Calculated properties

[r²SCAN] PdNb2S4Se2 (space group C2/m), +1% uniaxial strain along [010]: calculated band-gap energy = 0.00 eV
[HSE06+D3(BJ)] Re3S2SeTe3 (space group Cm, monoclinic), under 6 GPa pressure: calculated band-gap energy = 0.00 eV
[HSE06] ordered Cd0.25Hg0.75Te (space group R3m, rhombohedral), under 1.5 GPa pressure: calculated band-gap energy = 0.30 eV
[r²SCANh] SrTa2O6 (space group P4/mmm): calculated band-gap energy = 3.47 eV; vs measured: SrTa2O6 (phase not stated): band gap 4.4 eV (powder)
[r²SCAN] Ni2CuAl3 (space group P-3m1, trigonal): calculated band-gap energy = 0.00 eV
[HSE06] Ba2ScSbO6 (space group Fm-3m, cubic): calculated band-gap energy = 5.31 eV; vs measured: band gap 4.2 eV (powder, diffuse reflectance)
[r²SCAN] SnTe (space group Pnma), -1% biaxial strain in the (100) plane (remark: doubtful: the gap is so narrow that the bands may be crossed or inverted): calculated band-gap energy = 0.13 eV; vs measured: unstrained SnTe (Fm-3m): band gap 0.3 eV (0 K)
[HISS] Pb5Si2C (space group P3m1, trigonal): calculated band-gap energy = 0.00 eV
[HSE06] SrEuAu2P2 (space group Imm2, orthorhombic), keeping the SrCaAu2P2 lattice: calculated band-gap energy = 0.00 eV
[HSE06] InAl3P2As2 (space group P-4m2): calculated band-gap energy = 2.04 eV
[rSCAN] CoNiGa2 (space group P4/mmm, tetragonal): calculated band-gap energy = 0.00 eV
[DSH] delafossite AgAlO2 (space group R-3m, rhombohedral): calculated band-gap energy = 3.28 eV; vs measured: band gap 3.2 eV (3-layer polytype, powder, diffuse reflectance)
[MN12-SX] HfMoSe3Te (space group P3m1), on the lattice of TiMoSe3Te: calculated band-gap energy = 0.00 eV
[HSE06] LiNi2Sb (space group Fm-3m): calculated band-gap energy = 0.00 eV
[PBEsol] La4O4TeS (space group Cmmm, orthorhombic), biaxial ε∥ = +1.6%, (100) plane: calculated band-gap energy = 2.25 eV
[GW (G0W0 from HSE06)] PbBr3 (space group C2/m, monoclinic), shear strain of +2.25% between the [100] and [010] directions: calculated band-gap energy = 3.72 eV
[PBEsol] ordered In0.2Al0.8P0.6Sb0.4 (space group R3m, rhombohedral): calculated band-gap energy = 0.45 eV
[PBE0] AgAlS2 (space group P3m1, trigonal): calculated band-gap energy = 3.53 eV; vs measured: AgAlS2 (chalcopyrite, I-42d): band gap 3.13 eV
[HSE06] La2Ni4AsPN2 (space group Amm2, orthorhombic): calculated band-gap energy = 0.00 eV
[DD-PBE0] wurtzite InP (space group P63mc), +4.5% shear strain between [11-20] and [0001]: calculated band-gap energy = 1.14 eV; vs measured: InP (P63mc): band gap 1.42 eV (nanostructure, 300 K, photoluminescence)
[r²SCAN] ZnAl2SeS3 (space group Cm, monoclinic): calculated band-gap energy = 3.02 eV
[PBEsol+SOC] Pd5SiAs (space group P4/mmm, tetragonal): calculated band-gap energy = 0.00 eV
[r²SCAN] ZnSiO3 (space group C2/m, monoclinic): calculated band-gap energy = 3.55 eV
[HISS+SOC] WRuN2 (space group P3m1, trigonal) (remark: doubtful: it relaxed to a cell whose proportions differ from the given one's by over 8%): calculated band-gap energy = 0.00 eV
[HISS] ordered Ga0.25Al0.75P0.75Sb0.25 (space group Amm2, orthorhombic): calculated band-gap energy = 1.27 eV
[HSE06] ordered Hf0.75Zr0.25O2 (space group P2/m, monoclinic): calculated band-gap energy = 5.47 eV
[GW (G0W0 from HSE06)] YIn5Bi2O14 (space group C2/m): calculated band-gap energy = 1.89 eV
[HSE06] PbSi3C3Sn (space group Pm, monoclinic), +2% equibiaxial strain in (001), other strain components zero: calculated band-gap energy = 0.00 eV
[HSE12s] Pt4Pd6LiAu (space group I4/mmm): calculated band-gap energy = 0.00 eV
[DSH] ordered Mg0.25Cd0.75S0.5Te0.25Se0.25 (space group Cm, monoclinic): calculated band-gap energy = 2.43 eV
[r²SCAN+D3(BJ)] MoW3S12 (space group P4): calculated band-gap energy = 1.07 eV
[PBEsol] Ba2VO4 (space group I4/mmm), +3% biaxial strain in the (100) plane, other dimensions held: calculated band-gap energy = 0.00 eV